Computed values

## WSSe, sheet
hybrid DFT (HSE06) results
theoretical largest energy gap near the Fermi level: 2.265 eV
theoretical highest occupied to lowest unoccupied eigenvalue gap: 2.265 eV

## rhombohedral B4C (R-3m)
DFT (PBEsol) results
theoretical largest energy gap near the Fermi level: 1.463 eV
theoretical highest occupied to lowest unoccupied eigenvalue gap: 1.463 eV
expt.: band gap 2.09 eV (optical measurements)

## indium gallium yttrium nitride (In₂Ga₃YN₆) (#156)
DFT-LDA results
theoretical largest energy gap near the Fermi level: 0.607 eV
theoretical highest occupied to lowest unoccupied eigenvalue gap: 0.607 eV

## Sn₃Ge₂SiN₈ (#6), nitrogen-site carbon (site 8 of 8), x_C = 12.5%
DFT (PBEsol) results
theoretical largest energy gap near the Fermi level: 0.463 eV
theoretical highest occupied to lowest unoccupied eigenvalue gap: 0.000 eV

## Cr2S3 (R-3)
hybrid DFT (HSE06) results
theoretical largest energy gap near the Fermi level: 1.274 eV
theoretical highest occupied to lowest unoccupied eigenvalue gap: 1.274 eV
maximum site-projected spin moment: 2.607 Bohr magnetons
expt.: band gap 0.98 eV (powder, UV-Vis absorption), ordered moment 1.72 μB (β, for Cr, 4.2 K, Cr I site)

## strontium gallium nitride (Sr₆GaN₅) (#193), neutral strontium monovacancy, 24 atoms/cell
WC results
theoretical largest energy gap near the Fermi level: 0.314 eV
theoretical highest occupied to lowest unoccupied eigenvalue gap: 0.000 eV

## CdMgSSe (R3m), neutral S-on-Se antisite, 28-atom cell
DFT (PBE) results
theoretical largest energy gap near the Fermi level: 1.622 eV
theoretical highest occupied to lowest unoccupied eigenvalue gap: 1.622 eV

## ReO3-type aluminium trifluoride
DFT (PBE) results
theoretical largest energy gap near the Fermi level: 7.330 eV
theoretical highest occupied to lowest unoccupied eigenvalue gap: 7.330 eV
expt.: AlF3 (R-3c): band gap 11.0 eV (approximate value)

## ordered inverse spinel dizinc titanate, titanium-site bismuth, 1 out of 4
SCAN results
remark: doubtful
theoretical largest energy gap near the Fermi level: 1.096 eV
expt.: undoped Zn2TiO4 (cubic inverse spinel, Fd-3m): optical gap 3.56 eV (direct Tauc plot, phase assigned within multiphase powder, diffuse reflectance Tauc plot)

## Bi₂O₂Se (bismuth oxyselenide) (#139), neutral selenium monovacancy, 25 atoms/cell
DFT (PBEsol) results
remark: doubtful
theoretical largest energy gap near the Fermi level: 0.464 eV

## α-PbO2-type germanium(IV) oxide (#60), oxygen-site nitrogen, 1 out of 16
DFT (r2SCAN) results
theoretical largest energy gap near the Fermi level: 2.236 eV
theoretical highest occupied to lowest unoccupied eigenvalue gap: 2.236 eV
expt.: undoped GeO2 (rutile, P42/mnm): band gap 4.68 eV

## WO₃ (tungstia) (#63), neutral oxygen monovacancy (next to 1 W), 32 atoms/cell
DFT (PBE) results
theoretical largest energy gap near the Fermi level: 1.233 eV
theoretical highest occupied to lowest unoccupied eigenvalue gap: 0.000 eV
expt.: undoped WO3 (phase not stated): band gap 2.7 eV (indirect, approximate)

## Hf₂GeSiO₈ (#82), hafnium-site tantalum (site 1 of 2), 1 out of 4
PBE0 results
theoretical largest energy gap near the Fermi level: 3.648 eV
theoretical highest occupied to lowest unoccupied eigenvalue gap: 2.882 eV
cell spin magnetic moment: 1 Bohr magnetons
maximum site-projected spin moment: 0.770 Bohr magnetons

## TiSiC₂ (#186)
DFT-LDA results
theoretical largest energy gap near the Fermi level: 1.111 eV
theoretical highest occupied to lowest unoccupied eigenvalue gap: 1.111 eV

## sodium tantalum nitride (NaTaN₂) (#166), neutral nitrogen monovacancy, 28 atoms/cell
DFT (PBEsol) results
theoretical largest energy gap near the Fermi level: 1.403 eV
theoretical highest occupied to lowest unoccupied eigenvalue gap: 0.000 eV

## MnWO4 (P2/c), Nb substituting for W, 1 in 4
DFT (PBEsol) results
theoretical largest energy gap near the Fermi level: 0.285 eV
theoretical highest occupied to lowest unoccupied eigenvalue gap: 0.000 eV

## AsSbSTe₂, sheet, in-plane strain ε_xx = ε_yy = +1.6%
DFT-LDA results
theoretical largest energy gap near the Fermi level: 0.823 eV
theoretical highest occupied to lowest unoccupied eigenvalue gap: 0.823 eV

## PbSnSSe (#160)
DFT-LDA results
theoretical largest energy gap near the Fermi level: 0.252 eV
theoretical highest occupied to lowest unoccupied eigenvalue gap: 0.252 eV

## La2PbSnO6 (R-3), neutral O vacancy, 30-atom cell
PBE0@PBE results
theoretical largest energy gap near the Fermi level: 3.175 eV
theoretical highest occupied to lowest unoccupied eigenvalue gap: 3.175 eV

## Cd6ZnTe7 (Cm), In substituting for Cd (site 6 of 6), 16.7% In
DFT (PBEsol) results
theoretical largest energy gap near the Fermi level: 0.350 eV
theoretical highest occupied to lowest unoccupied eigenvalue gap: 0.000 eV

## SbSeBr (antimony selenide bromide) (#62), bromine-site iodine, 1 out of 8
HSE06@PBE results
theoretical largest energy gap near the Fermi level: 1.875 eV
theoretical highest occupied to lowest unoccupied eigenvalue gap: 1.875 eV
expt.: undoped SbSeBr (SbSI type, Pnma): band gap 1.84 eV

## lithium tantalum niobium oxide (Li₂TaNbO₆) (#146), neutral niobium monovacancy, 40 atoms/cell
RPBE results
theoretical largest energy gap near the Fermi level: 2.008 eV
theoretical highest occupied to lowest unoccupied eigenvalue gap: 0.000 eV

## Cd₆S₃Se₂Te (#8), neutral sulfur-on-selenium antisite (site 2 of 2), 36 atoms/cell
HSE06@PBE results
theoretical largest energy gap near the Fermi level: 1.342 eV
theoretical highest occupied to lowest unoccupied eigenvalue gap: 1.342 eV

## Bi₂Sb₂STe₅ (#8), antimony-site tin (site 1 of 2), 1 out of 6
PBE0 results
theoretical largest energy gap near the Fermi level: 0.336 eV
theoretical highest occupied to lowest unoccupied eigenvalue gap: 0.000 eV